Calculations on CrTeAt in I41md with r2SCAN+rVV10 yield a formation energy of -0.42 eV per atom. With r²SCAN, we obtain for RuO2 (ruthenium oxide) in P21/m a formation energy of -0.97 eV per atom. Experiment gives RuO2 (P42/mnm) a formation enthalpy of -313.5 kJ/mol (298.15 K, solid-electrolyte emf with measured heat capacities). With r²SCAN, we obtain for B3O3N in Pmc21 a formation energy of -2.09 eV per atom. With r2SCAN+rVV10, we obtain for Ti2SnO5 in I4mm a formation energy of -2.68 eV per atom. With r²SCAN, we obtain for MgNi10Fe14O32 in C2/m a formation energy of -1.55 eV per atom. With r2SCAN+U, we obtain for Ni2HfO4 in P21/c a formation energy of -2.33 eV per atom. With r2SCAN+rVV10, we obtain for AuCuGeSe3 in P4/nmm a formation energy of -0.10 eV per atom. Calculations on IrInO in P-1 with r²SCAN yield a formation energy of -0.96 eV per atom.